[DFT-r2SCAN] V2Mn3CoSn2 (space group R3m) (remark: doubtful: the average over energy may be far from the value at the Fermi level itself, and can even change the other way): D(E) averaged from about 0.2 eV below to about 0.2 eV above E_F = 0.205 states/eV per atom
[SOGGA11-X] CS2 (space group Pa-3, cubic), (001) in-plane biaxial strain of +1.6%: calculated direct band gap = 6.163 eV
[DFT-HSE06] LiCuAg3Zn4 (space group Imm2, orthorhombic), (010) in-plane biaxial strain of +1%: V/N = 15.5 Å³ per atom
[PET-OMat-S+D3(BJ) (machine-learned potential)] C6H15N3O7 (space group P21), at 1.5 GPa (remark: without LO-TO splitting): highest phonon wavenumber at q = 0 (without LO–TO splitting) = 3341 cm-1
[DFT (LDA)] Cd3Sn2SeTe4 (space group Imm2), on the lattice of Pb3Sn2SeTe4: D(E) averaged from about 0.2 eV below to about 0.2 eV above E_F = 0.241 states/eV per atom
[DFT-r2SCAN] 2H-WSe2 (space group P63/mmc, hexagonal), under +3.38% shear between [1-100] and [11-20]: strong-absorption onset (α = 10 μm⁻¹) = 1.775 eV, spectral reflectance at 589 nm = 38.58 %, real refractive index (589 nm) = 4.226, imaginary part of the refractive index at 589 nm = 0.460, real refractive index (193 nm) = 1.818, imaginary part of the refractive index at 193 nm = 2.396 [experiment: unstrained WSe2 (P63/mmc): refractive index = 4.5 (at 589 nm, only one index listed)]
[DFT-r2SCAN] Pt2AgNiSi4 (space group Pm, monoclinic), (001) in-plane biaxial strain of +1.5%: D(E) averaged from about 0.2 eV below to about 0.2 eV above E_F = 0.311 states/eV per atom, elastic strain energy = 3.934 meV per atom, average in-plane stress (tensile positive) = 2.809 GPa
[r²SCAN+D3(BJ)] C6H9TlF3NO (space group P21/c, monoclinic): crystal density = 3.017 g/cm3, average nearest-neighbor distance = 1.260 Å, cell length a = 7.944 Å, b-axis lattice constant = 8.460 Å, unit cell dimension c = 12.21 Å, ∠(a, c) of the conventional cell = 92.53 deg
[SG4] Ta4BC (space group P4/mbm, tetragonal): D(E) averaged from about 0.4 eV below to about 0.4 eV above E_F = 0.452 states/eV per atom
[PBEsol+DMFT] CaFeSb2 (space group P4/nmm, tetragonal), under an applied pressure of 3 GPa: maximum long-time d-shell magnetic moment in the paramagnetic phase = 0.815 μB, instantaneous d-shell moment (maximum over sites) = 1.923 μB, m*/m_band = 1.707
[PET-OMat-S (machine-learned potential)] Ba5Mn5O13 (space group P4/m, tetragonal): B_0 = 100 GPa
[DFT-r2SCAN] In2Ga2P3As (space group Pm, monoclinic): cell length a = 7.007 Å, b-axis lattice constant = 4.048 Å, unit cell dimension c = 7.049 Å, crystal density = 4.724 g/cm3, average nearest-neighbor distance = 2.435 Å, ∠(a, c) of the conventional cell = 109.3 deg
[DFT (LDA)] AuCoS2 (space group R-3m, rhombohedral): B_0 = 137 GPa
[DFT-HSE06] SnSiN2 (space group Ima2, orthorhombic), under an applied pressure of 20 GPa: calculated bandgap energy = 0.21 eV
[DFT-PBEsol] Nb4GaC2P (space group P-6m2): D(E) averaged from about 0.2 eV below to about 0.2 eV above E_F = 0.372 states/eV per atom
[DFT-r2SCAN] Bi8Te3 (space group R-3m, rhombohedral), (0001) in-plane biaxial strain of -1%: V/N = 36.0 Å³ per atom
[DFT-PBEsol] HfMnCoRh (space group F-43m, cubic), -0.5% [001] uniaxial strain: V/N = 14.4 Å³ per atom
[DFT (LDA)] Zn4SSePo2 (space group I-42m, tetragonal) (remark: doubtful: the gap is so narrow that the bands may be crossed or inverted): calculated direct band gap = 0.019 eV
[evGW@r²SCAN] Cs2PbF6 (space group Fm-3m, cubic), using the Cs2SnF6 cell parameters: calculated bandgap energy = 8.60 eV
[r²SCAN+D3(BJ)] C38H40Cl6N6O2S2 (space group P-1, triclinic), under an applied pressure of 1 GPa (remark: doubtful): conduction-band effective mass = 0.94 m₀
[PET-OMAD-S (machine-learned potential)] Cu3Au-type TiPt3, -1% [110] uniaxial strain: V/N = 14.7 Å³ per atom [experiment: unstrained TiPt3 (Pm-3m): volume = 14.80 Å³/atom (diffraction)]
[DFT (LDA)] CoI3 (space group C2/m, monoclinic), -1.6% [010] uniaxial strain: calculated bandgap energy = 0.49 eV
[rVV10] SnSe (space group R-3m, rhombohedral): calculated bandgap energy = 0.00 eV [experiment: SnSe (orthorhombic layered (GeS type), Pnma): band gap = 0.8 eV (single crystal, 300 K, optical reflectance)]
[PBEsol+D3(BJ)] ZnIn2SnSb4 (space group Pmm2): calculated bandgap energy = 0.00 eV
[DFT-PBEsol] chalcopyrite CuAlS2 (space group I-42d, tetragonal), (001) in-plane biaxial strain of +1%: conduction-band effective mass = 0.20 m₀ [experiment: unstrained CuAlS2 (I-42d): electron mass = 0.12 m_e (single crystal, exciton reflectivity analysis)]
[RPA@r²SCAN] BS (space group P63mc, hexagonal): energy difference ΔE with respect to the R-3m phase = 1012 meV per atom
[EAM (force field)] CoPdNi (space group Imm2, orthorhombic), +1.6% biaxial (001) strain at constant perpendicular cell length: elastic strain energy = 6.922 meV per atom, average in-plane stress (tensile positive) = 5.343 GPa
[DFT-r2SCAN] Cu6SnO8 (space group Fm-3m, cubic): calculated bandgap energy = 0.00 eV
[MACE-MPA-0 (machine-learned potential)] B1 ScN, +1% biaxial (001) strain at constant perpendicular cell length: lowest zone-center optical phonon frequency (negative if imaginary) = 261.4 cm-1
[DFT-PBEsol] HfTiP (space group P-62m, hexagonal), +1% uniaxial deformation along [11-20], cell otherwise fixed: spectral reflectance at 589 nm = 58.56 %, real refractive index (589 nm) = 2.708, imaginary part of the refractive index at 589 nm = 3.520, real refractive index (193 nm) = 2.126, imaginary part of the refractive index at 193 nm = 2.109
[RPA@r²SCAN] In2Si5 (space group R-3m, rhombohedral) (remark: doubtful: it includes the strain energy of another functional's geometry): enthalpy of formation = 0.52 eV atom⁻¹
[PET-OMAD-S+D3(BJ) (machine-learned potential)] LiHf2N3 (space group P-3m1): V/N = 10.9 Å³ per atom